Computed values

Formula; Space group; Case; Functional; Remark; Computed band gap [eV]; lab value
C12N; R-3; -; HSE06; -; 0.7; -
erbium cobaltate perovskite; -; -; HSE06; 4f levels left out; 3.2; -
tetragonal gallium(II) oxide (GaO); P42/m; -; HSE06; -; 3.5; -
tetragonal Sr2Be3Sc2B2O11; I-4m2; -; HSE06; -; 5.7; -
triclinic BaLa2Ga2As4; P-1; -; r2SCAN; -; 0.0; -
tetragonal SrMnSi2O6; I4/m; -; r2SCAN+U; -; 2.2; -
orthorhombic Cu3PdO4; Cmmm; -; r2SCAN+U+rVV10; -; 0.8; -
Bi2MoO6; Cmce; -; G0W0 with spin-orbit coupling; -; 1.1; Bi2MoO6 (orthorhombic Aurivillius, Pca21): band gap = 2.56 eV (powder, UV-vis diffuse reflectance)
tetragonal chromic arsenate (CrAsO4); I41md; -; r2SCAN+U; -; 0.9; -
orthorhombic YMn2CmO3Se2; C222; -; HSE06; -; 3.0; -
CoS; R3m; no spin; r2SCAN+rVV10; -; 0.0; -
rhombohedral Ge6AsTe6Br3; R3m; -; HSE06; -; 1.1; -